First-principles data

We ran DFT (PBE) on the IrCuAl4 (100) surface [No. 97] (6.0 Å thick) (remark: doubtful: it includes the strain energy of another functional's geometry) and found that its surface energy is 1.6 J/m2. When the NiAl2 (001) surface [No. 71] (4.0 Å thick) is calculated with DFT (PBE), the density of states N(E) averaged over approximately E_F ± 0.2 eV is 0.771 states/eV per atom. When the (110) surface of Mg4ZnO5 [I4/mmm] (6.3 Å film) is calculated with revPBE+D3(BJ), the electron affinity (EA) is 1.7 eV. We ran DFT (PBE) on GaAl3PSbAs2 [No. 38] and found that its a is 4.100 angstrom, its unit-cell parameter b is 8.216 angstrom and its c lattice constant is 11.58 angstrom. We ran DFT (PBE) on CoAg [No. 166] and found that its density of states N(E) averaged over approximately E_F ± 0.2 eV is 0.968 states/eV per atom, its mean Fermi velocity ⟨v_F⟩ is 3.551 10⁵ m/s, its spin polarization near E_F is -70.50 % and its largest single-site spin moment (m_max) is 1.867 Bohr magnetons. When the (100) surface of TaW [Cmmm] (8.1 Å film) is calculated with DFT (PBE), the average distance from each atom to its closest neighbor is 2.691 angstrom, the film thickness (nucleus to nucleus) is 6.309 angstrom and the minimum interatomic distance is 2.630 angstrom. We ran revPBE on Hf substituting for Mg in C15 MgZn2 [Fd-3m] (1 in 8) and found that its substitution energy E_sub is -0.2 eV. When a two-dimensional crystal of ZrTe2 [No. 164] (1L nanosheet) is calculated with PBE+D3(BJ), the workfunction is 4.8 eV. We ran DFT (PBEsol) on HfVSi [No. 129] and found that its density of states N(E) averaged over approximately E_F ± 0.4 eV is 0.473 states/eV per atom. We ran HSE06@PBE on a two-dimensional crystal of Nb2SeS3Br4 [No. 8] (1L nanosheet) and found that its VBM depth below vacuum is 5.9 eV. When the (0001) surface of V2Mn [P-3m1] (7.8 Å film) is calculated with DFT (PBE) (remark: doubtful), the average distance from each atom to its closest neighbor is 2.427 angstrom, the film thickness (nucleus to nucleus) is 6.500 angstrom and the minimum interatomic distance is 2.422 angstrom. We ran WC on AlGaN2 [No. 8] and found that its E_mix (ref. GaN and AlN, both P63mc) is -0.601 meV per atom. We ran DFT (PBEsol) on the RhCo4 (110) surface [No. 87] (4.0 Å thick) and found that its average distance from each atom to its closest neighbor is 2.354 angstrom, its film thickness (nucleus to nucleus) is 2.906 angstrom and its minimum interatomic distance is 2.328 angstrom. When a (001) slab of Te (~10 Å thick) is calculated with DFT (PBE) (remark: doubtful), the density of states N(E) averaged over approximately E_F ± 0.2 eV is 0.683 states/eV per atom. When the (100) surface of ZrTiO4 [I-4m2] (5.9 Å film) is calculated with DFT (LDA) (remark: doubtful: it includes the strain energy of another functional's geometry), the surface energy is 1.0 J/m2. We ran DFT (PBEsol) on the NaO3Br (001) surface [No. 198] (10.0 Å thick) and found that its electron affinity (EA) is 2.5 eV. When Ga3Al2P3As2 [No. 8] is calculated with DFT (r2SCAN), the formation energy per atom is -0.6 eV/atom. When a (11-20) slab of GaAlP2 (~8 Å thick ({110} of the parent cubic lattice), outermost P replaced by As) is calculated with DFT (PBEsol), the electron affinity (EA) is 4.3 eV. When the (11-20) surface of CoNiSi4 [R-3m] (7.5 Å film) is calculated with DFT (LDA), the density of states N(E) averaged over approximately E_F ± 0.2 eV is 0.383 states/eV per atom. When Si3N4 (amorphous) is measured, the band gap is 5.0 eV (stoichiometric). We ran HSE06@PBE on beta-Si3N4 and found that its theoretical E_g is 5.8 eV. Experiment gives MgTi2O5 (Cmcm) a formation enthalpy of -2509 kJ/mol (298 K, NIST-JANAF thermochemical tables). We ran DFT (r2SCAN) on karrooite (MgTi2O5) [Cmcm] (remark: doubtful: it includes the strain energy of another functional's geometry) and found that its formation energy per atom is -3.3 eV/atom. When Mg2CdZn3O6 [No. 146] is calculated with DFT (PBEsol), the incompressibility is 126 GPa. We ran DFT (PBE) on Pb substituting for Ga in GaAl5N6 [R3] (1 in 4) and found that its a is 5.484 angstrom, its c lattice constant is 15.33 angstrom, its mean distance between the dopant and its 4 nearest neighbours is 2.265 angstrom and its ΔV/V (per-atom volumes) is 2.530 %. We ran DFT (PBE) on a sheet of Hf3Se5Te and found that its electron affinity (EA) is 4.9 eV.